Calculated properties

Q: What does evGW0@PBEsol give for NO3Sr2Ta in Cmcm?
A: The calculated band-gap energy is 2.13 eV.

Q: What does mBEEF give for AlAs2Ga3Sb2 in Pmm2?
A: The calculated band-gap energy is 0.41 eV.

Q: What does HSE06 give for BaKNaSn in F-43m?
A: The calculated band-gap energy is 1.14 eV.

Q: What does optB86b-vdW give for Nb5Ta in C2/m?
A: The calculated band-gap energy is 0.00 eV.

Task: estimate the HSE06 result for Al3As3Bi2In2 in R3m.
Answer: calculated band-gap energy 0.00 eV

Task: estimate the vdW-DF-cx result for S4VW in Amm2.
Answer: calculated band-gap energy 0.00 eV

As measured, unstrained CdS (P63mc) has a band gap of 2.42 eV.
Q: What does PBEsol0 give for wurtzite CdS (-1.5% uniaxial strain along [1-100])?
A: The calculated band-gap energy is 2.43 eV.

Q: What does MS-PBEl give for Ta2Nb in I4/mmm?
A: The calculated band-gap energy is 0.00 eV.

Task: estimate the PBEsol result for CoCuGe2Hf2 in P3m1.
Answer: calculated band-gap energy 0.00 eV

Q: What does WC give for CMn3Zn in Pm-3m?
A: The calculated band-gap energy is 0.00 eV.

Q: What does PBEsol give for BiCl6CsPb in P312?
A: The calculated band-gap energy is 3.44 eV.

Q: What does HISS give for AlSi2Y2 in Immm (+1% biaxial strain in the (001) plane, other dimensions held)?
A: The calculated band-gap energy is 0.00 eV.